DFT results

We ran r²SCAN on Tl2LiSbI6 in Fm-3m and found that its mass density is 5.286 g/cm³, its average distance from each atom to its closest neighbor is 3.164 Å, its a is 11.77 Å and its average distance from the Tl site to its 12 nearest neighbors is 4.163 Å.
We ran GGA-PBE on SnGe in P6_3/mmc, No. 194 and found that its mass density is 6.359 g/cm³, its average distance from each atom to its closest neighbor is 2.924 Å, its a is 4.093 Å, its lattice constant c is 6.886 Å and its shortest interatomic distance involving Sn is 2.924 Å.
We ran GGA-PBE on MoAl5 in P6_322, No. 182 and found that its mass density is 4.129 g/cm³, its average distance from each atom to its closest neighbor is 2.756 Å, its a is 4.912 Å, its lattice constant c is 8.885 Å and its average distance from the Mo site to its 12 nearest neighbors is 2.794 Å. When it is measured, a = 4.912, c = 8.86 Å (diffraction). When MoAl5 (phase not stated) is measured, the density is 3.981 g/cm³ (X-ray).
When ScB3N4 in Imm2, No. 44 is calculated with PBE+D3(BJ), the mass density is 2.670 g/cm³, the average distance from each atom to its closest neighbor is 1.523 Å, the a is 2.660 Å, the unit cell dimension b is 12.29 Å, the lattice constant c is 5.076 Å and the average distance from the Sc site to its 3 nearest neighbors is 1.842 Å.
We ran GGA-PBE on KTaSe3 in Pm-3m, No. 221 and found that its mass density is 5.661 g/cm³, its average distance from each atom to its closest neighbor is 2.771 Å, its a is 5.118 Å and its average distance from the Se site to its 2 nearest neighbors is 2.559 Å.
When Ta2S5 in Cmmm, No. 65 is calculated with r²SCAN, the mass density is 5.038 g/cm³, the average distance from each atom to its closest neighbor is 2.382 Å, the a is 4.884 Å, the unit cell dimension b is 14.87 Å, the lattice constant c is 4.740 Å and the mean distance between the S site and its first-shell neighbors is 2.421 Å.
We ran GGA-PBE on CaZn5 in P6/mmm and found that its mass density is 5.682 g/cm³, its average distance from each atom to its closest neighbor is 2.713 Å, its a is 5.406 Å, its lattice constant c is 4.237 Å and its average distance from the Ca site to its 18 nearest neighbors is 3.330 Å. As measured, CaZn5 (P6/mmm) has a = 5.371 Å (D2d).
We ran GGA-PBEsol on Ga5P2As3 in R3m, No. 160 and found that its mass density is 4.883 g/cm³, its average distance from each atom to its closest neighbor is 2.391 Å, its a is 3.939 Å, its lattice constant c is 48.24 Å and its average distance from the Ga site to its 4 nearest neighbors is 2.412 Å.